Simulation summary

CrCu₂NZn (#123), -1.5% biaxial strain in the (001) plane by PBEsol+SOC → density of states within about 0.2 eV of the Fermi level 0.500 states/eV per atom, largest spin moment on one atom 1.321 μB, largest orbital moment on one atom, in size 0.009 μB
CSi₄Sn (#44), -2.4% biaxial strain in the (001) plane by PBEsol → density of states within about 0.2 eV of the Fermi level 0.247 states/eV per atom, energy relative to the unstrained cell 10.89 meV/atom, mean in-plane stress, positive in tension -4.111 GPa
NbMoSeTe3 (P-6m2), -2.25% uniaxial strain along [1-100] by HSEsol → theoretical band gap 0.00 eV
Ag₂Si₂Sr (#139), +2% biaxial strain in the (001) plane by PBEsol → volume 20.0 Å³ per atom; vs experiment: unstrained Ag2Si2Sr (I4/mmm): volume = 20.11 Å³/atom (diffraction)